Calculated properties

Ba3CdTa2O9 [P-3m1]; SevenNet-0 (machine-learned potential); mean atomic volume 15.1 Å^3/atom
Fe2PtCo9 [P4/mmm]; MACE-MPA-0 (machine-learned potential); mean atomic volume 11.6 Å^3/atom
CsTlF3 [Fm-3m], +0.8% biaxial strain in the (110) plane; PBE; mean atomic volume 23.2 Å^3/atom
rock-salt ZrN; optB88-vdW; mean atomic volume 12.3 Å^3/atom; vs experimental value: volume = 11.99 Å³/atom (diffraction)
Y2NiTiO6 [P21/c, no. 14]; PBE+U; mean atomic volume 11.5 Å^3/atom
ordered Cd0.5Zn0.5Ga2O4 [F-43m, no. 216], +2.4% axial strain in the [110] direction; GFN1-xTB (tight binding); mean atomic volume 12.0 Å^3/atom
simple cubic Sn; PBE+D2; mean atomic volume 27.2 Å^3/atom; vs experimental value: Sn (I41/amd): volume = 27.06 Å³/atom (298 K, diffraction)
CrI2 [P21], -2% uniaxial strain along [100]; SevenNet-l3i5+D3(BJ) (machine-learned potential); mean atomic volume 31.2 Å^3/atom; vs experimental value: unstrained CrI2 (Cmc21): volume = 33.43 Å³/atom (diffraction)
Pt4Na7Sb [R3]; PBEsol (remark: doubtful); mean atomic volume 25.7 Å^3/atom
rock-salt CsBr [Fm-3m, no. 225]; WC; mean atomic volume 46.8 Å^3/atom
GeZrO3 [Amm2, no. 38]; LDA; mean atomic volume 13.6 Å^3/atom
Os [P63/mmc, no. 194], under 4 GPa pressure; CHGNet 0.3.0 (machine-learned potential); mean atomic volume 14.2 Å^3/atom; vs experimental value: Os (P63/mmc) at ambient pressure: volume = 13.99 Å³/atom (diffraction)
Pb2ZrSnO6 [Pmm2, no. 25], -1.5% axial strain in the [100] direction; r2SCAN; mean atomic volume 14.1 Å^3/atom
ordered ZnGa0.5Al1.5O4 [Cm, no. 8], (100) in-plane biaxial strain of +1.6%; SevenNet-0 (machine-learned potential); mean atomic volume 10.5 Å^3/atom
ordered Mg0.2Cd0.2Hg0.6Te [Imm2, no. 44]; PET-OMat-S (machine-learned potential); mean atomic volume 36.3 Å^3/atom
FeZn [Pm-3m, no. 221]; optB86b-vdW; mean atomic volume 12.2 Å^3/atom
HfNbN2 [P-6m2]; PET-OMat-S (machine-learned potential); mean atomic volume 11.3 Å^3/atom
ordered AgIn0.5Ga0.5Se2 [I-4, no. 82], (110) in-plane biaxial strain of -1.2%; PBEsol; mean atomic volume 25.5 Å^3/atom
ordered Zr0.125Ti0.875N [P2/m, no. 10]; PBEsol; mean atomic volume 9.6 Å^3/atom
Rb2HfI6 [Fm-3m]; SevenNet-l3i5 (machine-learned potential); mean atomic volume 45.9 Å^3/atom
CuFeV4O12 [P-1], -0.5% uniaxial strain along [100]; CHGNet 0.3.0 (machine-learned potential); mean atomic volume 13.3 Å^3/atom
KRbCd2O3 [R-3m, no. 166]; PBE; mean atomic volume 29.9 Å^3/atom
L12 FeNi3 [Pm-3m], +0.5% uniaxial strain along [001]; optB88-vdW; mean atomic volume 11.0 Å^3/atom; vs experimental value: unstrained FeNi3 (Pm-3m): volume = 11.14 Å³/atom (diffraction)
Li2Ag [P6/mmm, no. 191]; WC; mean atomic volume 15.7 Å^3/atom